revTPSS run on ScSnSbTe4 (R3m), I substituting for Te (next to 3 Sc and 3 Sn), 1 in 16 finished: computed widest gap near the Fermi level = 0.363 eV, computed gap between filled and empty levels = 0.000 eV
r2SCAN run on monoclinic Ga2AlAs3 (P2_1), Te(As) (next to 3 Al and 1 Ga), substitution level 1/12 finished: computed widest gap near the Fermi level = 1.188 eV, computed gap between filled and empty levels = 0.000 eV
r2SCAN run on LaBiFe2O6 (R3), Ni substituting for Fe (site 2 of 2), 1 in 6 finished: computed widest gap near the Fermi level = 1.257 eV, computed gap between filled and empty levels = 0.000 eV; vs observed: undoped LaBiFe2O6 (orthorhombic perovskite, Pnma): band gap = 2.17 eV (ceramic, UV-Vis-NIR diffuse reflectance)
HSE06@PBE run on trigonal ordered W0.5Mo0.5SSe (P3m1) finished: computed widest gap near the Fermi level = 1.240 eV, computed gap between filled and empty levels = 1.240 eV; vs observed: W0.5Mo0.5SSe (alloy, P63/mmc): optical gap = 1.74 eV (nanostructure, UV-Vis absorbance)
PBEsol run on rhombohedral ordered InGa0.5Al0.5O3 (R3), Si(Al), substitution level 1/4 finished: computed widest gap near the Fermi level = 1.918 eV, computed gap between filled and empty levels = 0.000 eV
optB88-vdW run on HfSe2 (P-3m1), neutral Se vacancy, under -1.5% of biaxial strain in the (0001) plane, 27-atom cell finished: computed widest gap near the Fermi level = 0.587 eV, computed gap between filled and empty levels = 0.000 eV; vs observed: HfSe2 (P-3m1): band gap = 1.13 eV (n-type)
HSE06 run on trigonal GeBrI (P3m1), neutral Vac(I), periodic cell with 27 atoms finished: computed widest gap near the Fermi level = 1.358 eV, computed gap between filled and empty levels = 0.374 eV, net spin moment of the cell = 1 μB, largest spin moment on one atom = 0.103 μB
r2SCAN run on ilmenite-type LiNbO3, neutral Vac(Nb), periodic cell with 40 atoms finished: computed widest gap near the Fermi level = 2.360 eV, computed gap between filled and empty levels = 0.000 eV; vs observed: undoped LiNbO3 (R3c): optical gap = 3.8 eV (single crystal, approximate, absorption edge at 330 nm)
PBE0 run on zinc-blende AlAs (F-43m) finished: computed widest gap near the Fermi level = 2.784 eV, computed gap between filled and empty levels = 2.784 eV; vs observed: band gap = 2.16 eV
PBE run on trigonal ordered Sc0.5Ga0.5N (P3m1), neutral Vac(Sc), periodic cell with 36 atoms (remark: doubtful: the moment doesn't fit the electron count, so bands are partly filled on this k-mesh) finished: computed widest gap near the Fermi level = 1.295 eV, computed gap between filled and empty levels = 0.000 eV
HSE06@PBE run on triclinic ordered Sn0.3Ge0.4Si0.3 (P1), neutral Sn(Ge) (next to 2 Ge, 1 Si and 1 Sn), periodic cell with 30 atoms finished: computed widest gap near the Fermi level = 0.669 eV, computed gap between filled and empty levels = 0.669 eV
HSE06+D3(BJ) run on tetragonal Th2N2Se (I4/mmm), neutral Vac(Th), periodic cell with 25 atoms (remark: doubtful: the moment doesn't fit the electron count, so bands are partly filled on this k-mesh) finished: computed widest gap near the Fermi level = 0.952 eV, computed gap between filled and empty levels = 0.000 eV, net spin moment of the cell = 3.5 μB, largest spin moment on one atom = 0.583 μB
PBE run on tetragonal ordered CuIn0.5Ga0.5S2 (I-4), neutral S(i), periodic cell with 32 atoms finished: computed widest gap near the Fermi level = 0.410 eV, computed gap between filled and empty levels = 0.410 eV
r2SCAN+D3(BJ) run on orthorhombic ordered Hf1.5Ti1.5N2O3 (Amm2) finished: computed widest gap near the Fermi level = 2.262 eV, computed gap between filled and empty levels = 2.262 eV
B3LYP run on tetragonal AlBP2 (P-4m2), neutral B(i), periodic cell with 32 atoms finished: computed widest gap near the Fermi level = 1.115 eV, computed gap between filled and empty levels = 1.115 eV, net spin moment of the cell = 1 μB, largest spin moment on one atom = 0.132 μB
PBEsol run on rhombohedral ordered In1.5Al0.5O3 (R3), neutral Vac(In) (site 2 of 3), periodic cell with 40 atoms finished: computed widest gap near the Fermi level = 1.473 eV, computed gap between filled and empty levels = 0.052 eV